First-principles data

- cubic ClNaO3: MS2 cell length a 6.556 angstrom [lab value: a = 6.58 Å (G0_1 (ClNaO3 type), diffraction)]
- cubic O7P2Si (Pa-3, cubic): PBEsol cell length a 7.690 angstrom [lab value: a = 7.46 Å (cubic high-temperature form, X-ray powder diffraction)]
- tetragonal uranium arsenide UAs2 (P4/nmm, tetragonal): PBE cell length a 3.967 angstrom, cell length c 8.075 angstrom [lab value: a = 3.954, c = 8.116 Å (diffraction)]
- β-CdO3Te (Pnma, orthorhombic): B3LYP cell length a 7.792 angstrom, b 14.604 angstrom, cell length c 11.399 angstrom [lab value: a = 7.458, b = 14.522, c = 11.046 Å (293 K, diffraction, on the paper's own axes)]
- cubic rhenium silicide ReSi (P2_13, cubic): r2SCAN cell length a 4.767 angstrom [lab value: a = 4.774 Å (FeSi type)]
- Ca3Fe2Si3O12 (Ia-3d): PBE0 cell length a 12.063 angstrom [lab value: a = 12.048 Å (garnet, 298 K, X-ray diffraction)]
- rutile O2Ti: BEEF-vdW cell length a 4.654 angstrom, cell length c 2.972 angstrom [lab value: a = 4.594, c = 2.959 Å (rutile)]
- Heusler AlHfNi2 (Fm-3m, cubic): PBE cell length a 6.097 angstrom [lab value: a = 6.08 Å]